DFT results

orthorhombic Ag2Ca (Imma, orthorhombic), ε_biax = -1% in the (001) plane by DFT-PBEsol -> energy relative to the unstrained structure 0.970 meV atom⁻¹, average in-plane stress (tensile positive) -0.644 GPa
monoclinic silicon phosphide (C2/m, monoclinic) by rev-vdW-DF2 -> calculated lowest direct bandgap 0.958 eV [lab value: SiP (Cmc21): band gap = 1.71 eV]
orthorhombic ordered Cs0.5Na2.5As (Immm, orthorhombic) by DFT-r2SCAN -> modulus of rigidity (Hill average) 6.42 GPa, E_Hill 16.95 GPa, VRH Poisson's ratio 0.319, aggregate compressional wave velocity VP 3.122 km/s, aggregate shear-wave velocity VS 1.608 km/s
Co2BiSbO6 (R-3), no spin by BEEF-vdW -> electronic DOS in a window of about ±0.2 eV centered on the Fermi energy 0.692 states/eV per atom